First-principles data

crystal	space group	case	method	remark	result	measured
ZnSnF6	R-3	(0001) surface, ending in half a plane of Zn over 3 F, from the bulk band edges	r2SCAN meta-GGA	-	electron affinity 6.0 eV	-
Ba₃SnP₃	P2₁/c	substitutional sulfur impurity at the phosphorus site, 4e (0.26, 0.7, 0.87), under optimal growth conditions for forming this defect	r2SCAN+rVV10 with HSE06 band edges	-	formation energy with Fermi level at valence band top (charge +1) 0.42 eV; formation energy with Fermi level at valence band top (charge -1) 2.21 eV	-
delta-GaSe	P63mc	(0001) surface, ending in Se over Ga, from the bulk band edges	r2SCAN+rVV10	-	electron affinity 3.8 eV	GaSe (phase not stated): electron affinity = 3.35 eV
Cr₃Pt(110)	Pm3̄n	terminated by half a layer of Cr, with Cr and Pt beneath	r2SCAN meta-GGA	-	tensile surface stress averaged over directions -0.6 N/m	-
Cu₃NbTe₃Se(101̄1)	R3m	terminated by half a layer of Cu, with Te beneath, from the bulk band edges	HSE06 hybrid DFT	-	ionization potential 4.8 eV	-
Sc₆PTe₃Se₂(101̄)	C2/m	Sc-terminated, with 2 Sc beneath	r2SCAN meta-GGA	-	tensile surface stress averaged over directions 1.8 N/m	-
o-hafnium oxide	Pca2₁	substitutional sodium impurity at the hafnium site	r2SCAN with HSE06 band edges	further charges may be stable	transition level above valence band (-2/-3) 1.48 eV; transition level below conduction band (-2/-3) 4.60 eV	-
ZnTe (zinc telluride)	-	hydrogen interstitial	r2SCAN meta-GGA	-	metastable transition level above valence band (+1/0) 1.22 eV; metastable transition level above valence band (0/-1) 0.42 eV	-
CoAl₂O₄ (cobalt aluminate)	Fd3̄m	(110) facet, terminated by half a layer of Al, with O beneath	r2SCAN+U	-	filled surface states above valence top 0.65 eV; empty surface states below conduction bottom 0.82 eV; tensile surface stress averaged over directions 0.4 N/m	-
Sr₂ZnBi₂(011)	Ibam	Bi-terminated, with Sr beneath	r2SCAN+rVV10	-	outer atoms move out from slab middle (Bi) 0.16 Å	-
YMgGa(101̄0)	P6̄2m	Y-terminated, with Ga beneath	r2SCAN meta-GGA	-	work function 3.2 eV	-
MgO (magnesium oxide)	-	substitutional fluorine impurity at the oxygen site next to a substitutional fluorine impurity at the oxygen site	r2SCAN meta-GGA	-	binding energy (positive if they attract) (F_O(+1) + F_O(+1) → F_O–F_O(+2)) -0.45 eV	-
NaEu(C₂O₄)(SO₃)·3H₂O(001)	P1̄	C-terminated, with OH beneath	r2SCAN+rVV10	-	outer atoms move out from slab middle (C) 0.20 Å	-
NiSn(SO4)2	C2/m	(001) surface, ending in half a plane of Sn over O	r2SCAN+U	-	theoretical gap at face 3.76 eV	-
Ba₂LaNbO₆	C2/m	substitutional potassium impurity at the barium site, in the growth regime where the defect forms most readily	r2SCAN with HSE06 band edges	further charges may be stable	formation energy with Fermi level in mid gap -0.09 eV	-
MgTi₂(PO₄)₃(101̄4)	R3̄c	O-terminated, with TiO beneath	r2SCAN meta-GGA	-	surface energy 0.6 J/m2	-
HgCdS2	R3m	(11-20) surface, ending in HgCdS2 over HgCdS2, from the bulk band edges	r2SCAN+rVV10	-	ionization potential 5.9 eV	-
Cd₅OS₄	I4̄m2	substitutional lithium impurity at the cadmium site, 4e (0, 0, 0.22), under optimal growth conditions for forming this defect	r2SCAN with HSE06 band edges	further charges may be stable	formation energy with Fermi level at valence band top (charge 0) 1.74 eV; formation energy with Fermi level at valence band top (charge -1) 2.42 eV	-
GeTe₂ (germanium ditelluride)	I4̄2d	(100) facet, terminated by half a layer of Ge, with 2 Te beneath, from the bulk band edges	r2SCAN+rVV10	-	ionization potential 4.9 eV	-
benitoite-type BaSi₄O₉	-	vacant silicon site, 6k position, fractional coordinates 0.45, 0.03, 0.25	HSE06 hybrid DFT	-	transition level above valence band (+2/0) 1.44 eV; transition level below conduction band (+2/0) 4.75 eV; transition level above valence band (0/-1) 1.99 eV; transition level below conduction band (0/-1) 4.19 eV; transition level above valence band (-1/-2) 2.98 eV; transition level below conduction band (-1/-2) 3.20 eV	-
ordered Mg₀.₇₅Hg₀.₂₅Te(110)	P4̄3m	MgHgTe₂-terminated, with Mg₂Te₂ beneath, from the bulk band edges	HSE06 hybrid DFT	-	ionization potential 6.2 eV	-
ordered Ga₀.₇₅Al₀.₂₅N	Cm	-	r2SCAN with HSE06 band edges	-	p type limit above valence band 0.27 eV; n type limit below conduction band -0.87 eV	-
ScMnGe(101̄0)	P6̄2m	Ge-terminated, with Sc beneath and, on the other side, Mn-terminated, with ScMnGe, Mn, Ge and Sc beneath	r2SCAN meta-GGA	-	mean surface energy 1.65 J/m²; mean tensile surface stress averaged over directions 0.7 N/m	-
Y₆AuS₅(001)	C2/m	terminated by half a layer of Y, with 3 S beneath and, on the other side, terminated by half a layer of Y, with AuS₂ beneath	r2SCAN meta-GGA	-	mean surface energy 1.35 J/m²; mean tensile surface stress averaged over directions 0.2 N/m	-
Sc₆TeO₁₂	R3̄	tellurium interstitial	HSE06 hybrid DFT	-	transition level above valence band (+6/+4) 2.05 eV; transition level below conduction band (+6/+4) 3.35 eV; transition level above valence band (+4/+2) 2.52 eV; transition level below conduction band (+4/+2) 2.89 eV	-
InSiSe₃	C2/m	substitutional chlorine impurity at the selenium site, site multiplicity 4, Wyckoff letter i, coordinates 0.31, 0, 0.39	r2SCAN+rVV10 with HSE06 band edges	-	transition level above valence band (+1/-1) 1.06 eV; transition level below conduction band (+1/-1) 0.19 eV	-
beta-silicon nitride	-	hydrogen interstitial	r2SCAN with HSE06 band edges	-	transition level above valence band (+1/-1) 3.35 eV; transition level below conduction band (+1/-1) 2.42 eV	-
orthorhombic bismuth tantalate	-	substitutional lead impurity at the bismuth site, in the growth regime where the defect forms most readily	r2SCAN with HSE06 band edges	further charges may be stable	formation energy with Fermi level at valence band top (charge -1) 2.39 eV	-
CoSn(101̄1)	P6/mmm	terminated by half a layer of Co, with Sn beneath	r2SCAN meta-GGA	-	work function 4.3 eV	-
alpha-quartz silica	P3₂21	hydrogen interstitial next to a vacant oxygen site	HSE06 hybrid DFT	-	binding energy (positive if they attract) (v_O(0) + H_i(+1) → v_O–H_i(+1)) 0.82 eV; binding energy (positive if they attract) (v_O(0) + H_i(-1) → v_O–H_i(-1)) 0.70 eV	-
alpha-germanium selenide	Pnma	-	r2SCAN+rVV10	-	volume 24 Å³/atom	volume = 22.57 Å³/atom (diffraction)
Ba2ZnSb2	Ibam	Li on Zn's site	DD-RSH-CAM	-	transition level above valence band (0/-1) 0.02 eV; transition level below conduction band (0/-1) 0.85 eV	-